First-principles data

At the DFT (r2SCAN) level, ordered Li2Se0.25S0.75 (space group Pm-3m, #221) shows a volume per atom of 16.2 Å³ per atom.
According to DFT (r2SCAN), L12 Pt3Sn (space group Pm-3m, #221) (pressure: 2 GPa) has a volume per atom of 16.2 Å³ per atom. As measured, Pt3Sn (Pm-3m) at ambient pressure has a volume of 16.00 Å³/atom (diffraction).
According to DFT (PBEsol), ordered Ta0.5Nb0.5C (space group P4/nmm, #129) ((2,2) superlattice) has a Debye temperature derived from elastic moduli of 652.9 K.
According to Stillinger-Weber (force field), CdTe (pressure: 4.5 GPa) has a volume per atom of 30.2 Å³ per atom. In the lab, CdTe (F-43m) at ambient pressure shows a volume of 34.01 Å³/atom (diffraction).